Calculated properties

1. molybdenum dichloride (MoCl2) (space group C2/m): r²SCAN+U+rVV10 V/N 26.4 Å³/atom; vs measured: MoCl2 (Cmce): volume = 24.79 Å³/atom (diffraction)
2. MgZnSeS (space group P3m1): r²SCAN V/N 22.8 Å³/atom
3. Ba3Au2O4Br2 (space group I4/mmm): rev-vdW-DF2 V/N 20.7 Å³/atom
4. CaAuAl3 (space group I4mm): r²SCAN V/N 20.2 Å³/atom
5. TlCaBiF6 (space group P-6): HSE V/N 14.8 Å³/atom
6. Mn5Au3Ga (space group C2): r²SCAN V/N 15.8 Å³/atom
7. ilmenite cadmium metatitanate (space group R-3): r²SCAN V/N 11.8 Å³/atom; vs measured: volume = 11.85 Å³/atom (diffraction)
8. Lu2CS (space group R-3m): r²SCAN V/N 17.3 Å³/atom
9. TlCuFe2O4 (space group R-3): r²SCAN+rVV10 V/N 16.1 Å³/atom
10. Ni2PdBr6 (space group P-3m1): r²SCAN+rVV10 V/N 23.9 Å³/atom
11. ThSnBr6 (space group P-1): r²SCAN+rVV10 V/N 31.0 Å³/atom
12. Mg2Rh5GeB2 (space group P4/mbm): GGA-PBE V/N 12.9 Å³/atom; vs measured: volume = 12.61 Å³/atom (diffraction)
13. ScZrAs2 (space group R-3m): r²SCAN V/N 20.3 Å³/atom
14. tungsten(VI) chloride (WCl6) (space group R-3): r²SCAN+rVV10 V/N 25.1 Å³/atom; vs measured: volume = 25.50 Å³/atom (diffraction)
15. Mg3SbN (space group Pm-3m): r²SCAN+rVV10 V/N 16.3 Å³/atom
16. lithium hexahydroxyplatinate (Li2Pt(OH)6) (space group P-3): r²SCAN+rVV10 V/N 7.3 Å³/atom
17. boron fluoride oxide (BOF) (space group Pmn21): r²SCAN+D4 V/N 8.7 Å³/atom
18. Co2Al2Se2S3 (space group C2): r²SCAN V/N 21.3 Å³/atom
19. LaCrMoO6 (space group C2/c): r²SCAN+U V/N 12.7 Å³/atom
20. BaAuSb (space group P63/mmc): r²SCAN V/N 31.3 Å³/atom; vs measured: volume = 30.26 Å³/atom (293 K, diffraction)
21. Ce3Fe2O9 (space group P4/mmm): r²SCAN V/N 13.6 Å³/atom
22. PtTa2S6 (space group C2/m): rev-vdW-DF2 V/N 18.5 Å³/atom
23. RbTe (space group Pmma): r²SCAN+rVV10 V/N 37.5 Å³/atom
24. lead metatantalate (PbTa2O6) (space group P4/mmm): r²SCAN V/N 13.9 Å³/atom